In experiments on Zr7Ni10 (Cmce), the volume is 15.42 Å³/atom (293 K, diffraction). r2SCAN predicts that orthorhombic Zr7Ni10 (space group Cmce, #64) has a volume of 15.1 Å³ per atom.
Measurements on Rb2Co(SeO4)2·6H2O (P21/c) find a volume of 11.69 Å³/atom (293 K, diffraction). r2SCAN+U gives Rb2Co(SeO4)2·6H2O Tutton's salt a volume of 11.6 Å³ per atom.
r2SCAN gives cubic TaAl12 (space group Im-3, #204) a volume of 17.0 Å³ per atom.
r2SCAN gives monoclinic K2Sr2UO6 (space group C2/m, #12) a volume of 19.1 Å³ per atom.
When Er2SiO5 (P21/c) is measured, the volume is 12.28 Å³/atom (diffraction). r2SCAN gives X2-erbium monosilicate a volume of 13.0 Å³ per atom.
r2SCAN gives tetragonal LaRhAsN (space group P4/nmm, #129) a volume of 17.1 Å³ per atom.
r2SCAN gives cubic ScRuRhGe (space group F-43m, #216) a volume of 14.6 Å³ per atom.
r2SCAN gives orthorhombic SrRhH5 (space group Pbcm, #57) a volume of 10.1 Å³ per atom.
r2SCAN predicts that orthorhombic La2Rh3 (space group Cmce, #64) has a volume of 21.3 Å³ per atom.
Experiment gives C5H6BrNO4S (P21/c) a volume of 11.81 Å³/atom (185 K, diffraction). r2SCAN+rVV10 gives monoclinic C5H6BrNO4S (space group P21/c, #14) a volume of 11.2 Å³ per atom.
r2SCAN+rVV10 gives rhombohedral Pb2TmPaS6 (space group R3, #146) a volume of 26.4 Å³ per atom.
r2SCAN predicts that W2CoNi6 (space group C2/m) has a volume of 11.6 Å³ per atom.
r2SCAN gives HoAlF6 (space group Fm-3m) a volume of 15.5 Å³ per atom.
As measured, UAuGe (P63/mmc) has a volume of 21.16 Å³/atom (diffraction). r2SCAN gives hexagonal UAuGe (space group P63/mmc, #194) a volume of 22.2 Å³ per atom.
r2SCAN gives tetragonal Ni5InP (space group P4/mmm, #123) a volume of 12.1 Å³ per atom.
r2SCAN predicts that cubic NiCuAl2 (space group Fm-3m, #225) has a volume of 12.2 Å³ per atom.
r2SCAN+rVV10 predicts that TlGaZrCl6 (space group P-31c) has a volume of 30.6 Å³ per atom.
Experimentally, C6H7ClO3 (Pnma) has a volume of 10.50 Å³/atom (213 K, diffraction). r2SCAN+rVV10 predicts that orthorhombic C6H7ClO3 (space group Pnma, #62) has a volume of 9.9 Å³ per atom.
r2SCAN gives orthorhombic Ba2MgAg (space group Amm2, #38) a volume of 40.8 Å³ per atom.
r2SCAN gives rhombohedral In3Ga2F9 (space group R-3c, #167) a volume of 16.5 Å³ per atom.
r2SCAN gives ZnGa3 (space group Cmmm) a volume of 16.9 Å³ per atom.
r2SCAN predicts that trigonal La2Zn2InGa (space group P3m1, #156) has a volume of 24.5 Å³ per atom.
r2SCAN gives tetragonal LaAu3Ga4 (space group P4/mmm, #123) a volume of 20.2 Å³ per atom.
r2SCAN gives tetragonal BaPd2GeAs (space group I4/mmm, #139) a volume of 21.1 Å³ per atom.
r2SCAN predicts that tetragonal AgZn2MnS4 (space group I-42m, #121) has a volume of 20.6 Å³ per atom.
r2SCAN predicts that Ba8MgAu4 (space group C2/m) has a volume of 44.0 Å³ per atom.
r2SCAN gives V5Rh6Ga (space group Immm) a volume of 13.5 Å³ per atom.
r2SCAN gives tetragonal La2Ir4Ge3Sb (space group P-4m2, #115) a volume of 19.4 Å³ per atom.
r2SCAN gives BaCa4Au2 (space group P21/m) a volume of 33.9 Å³ per atom.
r2SCAN+rVV10 gives C34H32N2S2 (space group P-1) a volume of 9.4 Å³ per atom.
r2SCAN predicts that tetragonal Pt9Cu2Ag (space group P4/mmm, #123) has a volume of 14.8 Å³ per atom.
r2SCAN+rVV10 gives trigonal K3As2Br6Cl3 (space group P-3m1, #164) a volume of 29.9 Å³ per atom.